Computed values

Nb6AlSn [Pm-3, no. 200]
functional: r2SCAN+rVV10
density of states within about 0.4 eV of the Fermi energy: 1.160 states/eV per atom

GeC2O6 [C222]
functional: MACE-MPA-0 (machine-learned potential)
formation energy per atom: -1.1 eV per atom

Ba2ZrTiO6 [Fm-3m, no. 225]
functional: optB88-vdW
calculated VBM–CBM gap: 2.3 eV
measured: Ba2ZrTiO6 (alloy, Pm-3m): band gap = 3.3 eV (diffuse reflectance)

BN (boron nitride) [F-43m, no. 216]
functional: PET-OMAD-S+D3(BJ) (machine-learned potential)
bulk modulus K: 372 GPa
measured: bulk modulus = 370 GPa (cubic)

Heusler LuCu2In [Fm-3m]
functional: GGA-PBE
a: 6.563 Å
crystal density: 9.793 g/cm3
mean NN distance: 2.842 Å
closest atom–atom distance: 2.842 Å
measured: a = 6.509 Å (diffraction)

GaAl2As3(100) surface [I-4m2, no. 119], 8.0 Å thick film
functional: GGA-PBE
calculated Eg (direct): 1.575 eV

half-Heusler NiZnSb(110) surface, 6.2 Å thick film
functional: MACE-MPA-0 (machine-learned potential)
surface energy: 0.8 J/m²

strontianite (strontium carbonate) [Pnma, no. 62], (001) face, 4.2 Å thick film
functional: PBEsol+D3(BJ)
valence band maximum below the vacuum level: 4.7 eV

HfSnPt2S8 [C2/m, no. 12]
functional: PBE+D3(BJ)
formation energy per atom: -0.7 eV per atom

HfTiSi2, (100) film, about 7 Å thick (on the ordered crystal's own axes), with V for the outermost Ti
functional: GGA-PBEsol
vacuum work function: 4.1 eV

AlBNP [R3m, no. 160], neutral P self-interstitial, 28-atom cell, μi = μi(pure element)
functional: PET-OMat-S+D3(BJ) (machine-learned potential)
E_form: 5.1 eV

CaH2O2 [P-3m1], sheet, 1 layer
functional: r2SCAN+D3(BJ)
calculated VBM–CBM gap: 4.5 eV

InGaS2 [P-3m1, no. 164], atomically thin sheet, 2L
functional: PBE+D3(BJ)
mean NN distance: 2.446 Å
geometric thickness (center to center of the outermost atoms): 12.90 Å
average interlayer spacing: 7.952 Å

AlGa3Sb4 [P-43m], Ge substituting for Sb, 25% Ge
functional: RPBE
calculated maximum bandgap in the neighbourhood of the Fermi energy: 0.345 eV
calculated E_LUMO − E_HOMO: 0.000 eV

Mo3SSe5 [Cm, no. 8], atomically thin sheet, 2L
functional: optB88-vdW
remark: doubtful
valence band maximum below the vacuum level: 4.9 eV

InGaSe2 [P6_3mc, no. 186], atomically thin sheet, 4L
functional: GLLB-SC
direction-averaged hole mass mh (harmonic mean): 1.612 m_0

TiMoAl4 [Amm2], W substituting for Ti, under -1% of biaxial strain in the (010) plane (on the ordered crystal's own axes), 25% W
functional: GGA-PBEsol
a: 3.913 Å
b lattice parameter: 3.881 Å
lattice parameter c: 11.88 Å
avg. dopant–NN distance (12 neighbors): 2.795 Å
per-atom volume change ΔV/V0: -0.068 %

In3PAs2(100) surface [Imm2, no. 44], 4.3 Å thick film
functional: SevenNet-0 (machine-learned potential)
surface energy: 0.4 J/m²

Au (gold), (111) face, 9.4 Å thick film
functional: GGA-PBE
density of states within about 0.2 eV of the Fermi energy: 0.248 states/eV per atom

SnSi3C4 [R3m]
functional: GGA-PBE
bulk modulus K: 182 GPa

Hf2ZrTiS2Se6 [Cm]
functional: PET-OMat-S (machine-learned potential)
remark: doubtful: it includes the strain energy of another functional's geometry
ΔH_mix relative to HfZrSSe3 (C2/m) and HfTiSSe3 (C2/m): 2.941 meV atom⁻¹

Ag3O4 (trisilver tetroxide) [P2_1/c, no. 14], (010) face, 4.6 Å thick film
functional: GGA-PBEsol
density of states within about 0.2 eV of the Fermi energy: 0.864 states/eV per atom

HfTiO4 (hafnium titanate) [Pmc2_1, no. 26]
functional: MACE-MPA-0 (machine-learned potential)
remark: doubtful
volume per atom: 19 Å³ per atom

Mg2PCl(11-20) surface [P-6m2, no. 187], 13.4 Å thick film
functional: GGA-PBEsol
valence band maximum below the vacuum level: 5.0 eV